DFT results

## ScAlN2 in R-3m, No. 166
PBE results
static dielectric constant: 33.7

## Al5P4As in I-4, No. 82, biaxial ε_∥ = -1%, (001) plane
PBEsol results
static dielectric constant: 10.7

## HfTaC2 in R-3m, +2.4% uniaxial strain along [1-100], other dimensions held
PET-OMAD-S (machine-learned potential) results
strain-induced change in total energy: 9.356 meV per atom
stress along the uniaxial loading direction (positive for tension): 10.72 GPa

## Sc3TiAl2O9 in P4/mmm, No. 123
PBE results
remark: doubtful
electronic density of states near the Fermi level (within about 0.4 eV): 0.221 states/eV per atom

## Co2SiGe in P4/mmm, No. 123
LDA results
net spin moment: 0.18 Bohr magnetons per atom

## YScSi2O7 in C2, +3.6% biaxial strain in the (001) plane
r2SCAN results
remark: doubtful
m_e*: 1.29 mₑ

## Hf2S3Se in P3m1
PBE+D3(BJ) results
m_e*: 0.60 mₑ

## sulphur (S) in P3_221, No. 154
PET-OMAD-S+D3(BJ) (machine-learned potential) results
average volume per atom: 20.8 Å³/atom
experimental value: S (Fddd): volume = 25.76 Å³/atom (298 K, diffraction)